Li$_2$TaVS$_6$ (R3)
functional: PBEsol
mean atomic volume: 17.6 Å3/atom

Ga$_3$NPAs (Cm)
functional: PBEsol
min. P–1NN distance: 2.326 Å
longest P–X distance (X = first-shell neighbor): 2.376 Å

SiGe (Imm2)
functional: Tersoff (force field)
remark: without LO-TO splitting
highest Γ-point phonon frequency: 515 cm⁻¹
observed: Si0.5Ge0.5 (diamond-type random alloy, Fd-3m): highest zone-centre phonon = 490 cm⁻¹ (film, 300 K, Raman scattering)

NiSnC (F$\bar{4}$3m)
functional: PBE
remark: without LO-TO splitting
highest Γ-point phonon frequency: 237 cm⁻¹

calcite calcium carbonate, +1.5% shear strain between [1-100] and [0001]
functional: LAK
strain energy E$_s$: 0.372 meV atom⁻¹
stress in shear: 0.623 GPa

Zn4SnSiO8 (I-4)
functional: rev-vdW-DF2
theoretical E$_g$ (direct): 1.842 eV

Y$_2$ScAlO$_6$ (P4/mmm)
functional: PBEsol
mass per unit volume: 5.090 g/cc
mean nearest-neighbour distance: 2.028 Å
unit-cell parameter a: 3.856 Å
c-axis lattice parameter: 7.587 Å
average nearest-neighbor distance at the 12-coordinate Y site: 2.712 Å

Cu$_2$AlGaO$_4$ (Imm2), -0.5% biaxial strain in the (001) plane
functional: LDA
electron effective mass: 0.55 m₀

Ba$_2$SrTi$_3$O$_9$ (Cmm2), -3.6% biaxial strain in the (010) plane
functional: PET-OMat-S (machine-learned potential)
remark: doubtful: the cell's symmetry or starting geometry may have kept it from a lower structure
strain energy E$_s$: 29.39 meV atom⁻¹
average in-plane normal stress (+ tensile, − compressive): -8.778 GPa

InAl2N3 (Cc), +1.5% biaxial strain in the (010) plane, other dimensions held
functional: PBEsol
electron effective mass: 0.22 m₀

matlockite PbFCl, at 6 GPa
functional: PBEsol
remark: without LO-TO splitting
highest Γ-point phonon frequency: 316 cm⁻¹

h-boron nitride (P6$_3$/mmc), +3% biaxial strain in the (0001) plane
functional: non-SCC DFTB+LJ (tight binding)
theoretical energy band gap: 3.34 eV
observed: unstrained BN (hexagonal, P63/mmc): band gap = 5.97 eV (single crystal)

InGa$_4$AsSb$_4$ (R3m)
functional: PBEsol
near-Fermi-level density of states (DOS, window half-width ≈ 0.2 eV): 0.055 states/eV per atom

LaCoAl$_4$ (Pmma)
functional: PBE
magnetization M: 0.00 μ_B/atom

rock-salt vanadium nitride
functional: TPSS
mean atomic volume: 8.7 Å3/atom
observed: volume = 8.82 Å³/atom (293 K, diffraction)

PtS (P42/mmc), +1.5% biaxial strain in the (100) plane
functional: PBEsol
remark: without LO-TO splitting
highest Γ-point phonon frequency: 457 cm⁻¹

CuGaS2 (P4/mmm)
functional: PBE+D3(BJ)
unit-cell parameter a: 3.545 Å
c-axis lattice parameter: 4.939 Å
mass per unit volume: 5.281 g/cc
mean nearest-neighbour distance: 2.469 Å
min. Cu–1NN distance: 2.469 Å
longest Cu–X distance (X = first-shell neighbor): 2.507 Å
observed: CuGaS2 (chalcopyrite, I-42d): density = 4.35 g/cm³

Hf$_3$N$_2$O$_3$ (Cmcm)
functional: r2SCAN
electron effective mass: 1.25 m₀

Ga$_2$AlPAs$_2$ (P3m1), -0.75% biaxial strain in the (11-20) plane
functional: PBEsol
minimum optical phonon frequency ω$_{min}$ at the Γ point (imaginary modes negative): 54.24 cm⁻¹

HgBe$_2$SeTe$_2$ (Imm2)
functional: PBEsol
formation energy: -0.30 eV/atom

Ni3Sb (Pm-3m)
functional: PBEsol
theoretical energy band gap: 0.00 eV

cubic SrTiO3 (Pm-3m)
functional: r2SCAN+D3(BJ)
remark: without LO-TO splitting
highest Γ-point phonon frequency: 543 cm⁻¹
observed: highest zone-centre phonon = 544 cm⁻¹ (cubic perovskite, single crystal, 300 K, infrared ellipsometry)

HfZr2TiSi4 (Pmm2), at 3 GPa
functional: WC
near-Fermi-level density of states (DOS, window half-width ≈ 0.2 eV): 0.420 states/eV per atom

AuCuSn$_2$ (P$\bar{3}$m1)
functional: PBE
minimum optical phonon frequency ω$_{min}$ at the Γ point (imaginary modes negative): 77.38 cm⁻¹